Simulation summary

LaW2SiGeC [P4mm]
functional: r2SCAN
density: 10.28 g/cm³
mean distance to the nearest neighbour: 2.342 Å
lattice constant a: 4.235 Å
lattice constant c: 5.577 Å
mean distance from the W site to its 2 nearest neighbours: 2.121 Å

V2Se3SH2 [R3m]
functional: PET-OMAD-S+D3(BJ) (machine-learned potential)
remark: doubtful: it relaxed to a cell whose proportions differ from the given one's by over 8%
shear modulus (Hill average): 43.45 GPa
Young's modulus (Hill average): 109.5 GPa
highest zone-centre vibration of the computed cell: 1372 cm⁻¹
energy relative to the Pm order: 0.149 meV/atom
Poisson's ratio (Hill average): 0.260

Fe5Ta4Ti [P4/mmm]
functional: LDA
density of states within about 0.2 eV of the Fermi level: 0.802 states/eV per atom
spin polarisation near the Fermi level: 67.53 %
largest spin moment on one atom: 1.021 μB

Cr7Si [Pm-3]
functional: PBEsol
density of states within about 0.2 eV of the Fermi level: 0.926 states/eV per atom

C20Cl14N4 [P-1], at 3 GPa
functional: rVV10
electron effective mass: 1.59 m_e

Ta4HfC3N [Cm], -0.5% uniaxial strain along [100]
functional: r2SCAN
longest distance from Ta to its first shell of neighbours: 2.253 Å
mean transverse strain: 0.127 %

Ni2MgTe3 [P6322], +1.6% biaxial strain in the (0001) plane
functional: r2SCAN
strain normal to the (0001) plane: -1.893 %

CoPSe [P213]
functional: PBEsol
Poisson's ratio (Hill average): 0.200
longitudinal speed of sound in a polycrystal: 6.932 km/s
transverse speed of sound in a polycrystal: 4.246 km/s
elastic Debye temperature: 578.6 K

GdKSeS [P2/m]
functional: HSE06
lowest optical phonon at the zone centre (negative if imaginary): 66.44 cm⁻¹

Zn3Hg3CdTe7 [R3m], +2.4% biaxial strain in the (0001) plane
functional: SG4
volume: 32.5 Å³/atom

rutile (TiO2)
functional: PBEsol
energy relative to the P63/mmc structure: -104.1 meV/atom

HfK2Cs2S4 [C222]
functional: HSE06
volume: 46.2 Å³/atom

InNi2 [Cmcm], +3% uniaxial strain along [100], other dimensions held
functional: PBEsol
density of states within about 0.2 eV of the Fermi level: 0.736 states/eV per atom
energy relative to the unstrained cell: 6.175 meV/atom
uniaxial stress, positive in tension: 5.107 GPa

PbCN2 [P63/mmc]
functional: SevenNet-l3i5 (machine-learned potential)
volume: 17.8 Å³/atom
measured: PbCN2 (Pna21): volume = 15.75 Å³/atom (diffraction)

AlAuSc [P-62c], +1.6% biaxial strain in the (10-10) plane
functional: HSE06
computed band gap: 0.00 eV

Sc2GeO4 [Fd-3m]
functional: r2SCAN
volume: 13.2 Å³/atom